Simulation summary

With DFT-PBEsol, we obtain for Pb2CGe (R3m) a mean atomic volume of 21.1 Å³/atom. With DFT-PBEsol, we obtain for the Hg-Zn-Ga-Bi compound HgZnGaBi2 (P2/m) (remark: doubtful: it includes the strain energy of another functional's geometry) an enthalpy of formation of 0.25 eV atom⁻¹. Calculations on Ge4Si (Imma) (-1.5% biaxial strain in the (001) plane) with DFT-PBEsol (remark: doubtful) yield a strain-induced change in total energy of 4.613 meV atom⁻¹. With PBE+U, we obtain for potassium cobalt zirconium oxide (K2Co2ZrO6) (C2/m) an enthalpy of formation of -2.14 eV atom⁻¹. Calculations on titanium nickel silicide (TiNiSi2) (P4/mmm) with DFT-PBEsol yield a lowest Γ-point phonon frequency excluding acoustic modes (imaginary reported as negative) of 64.71 1/cm. Calculations on YScN2 (P4/mmm) with DFT-PBEsol yield a lowest Γ-point phonon frequency excluding acoustic modes (imaginary reported as negative) of -135.5 1/cm. With DFT-r2SCAN, we obtain for AuPS4 (I-4) a mean atomic volume of 22.9 Å³/atom. As measured, AuPS4 (P-1) has a volume of 26.50 Å³/atom (diffraction). Calculations on hcp Ni (P6_3/mmc) with MACE-MPA-0 (machine-learned potential) yield an incompressibility of 204 GPa. Experiment gives Ni (fcc, Fm-3m) a bulk modulus of 188 GPa (0 K).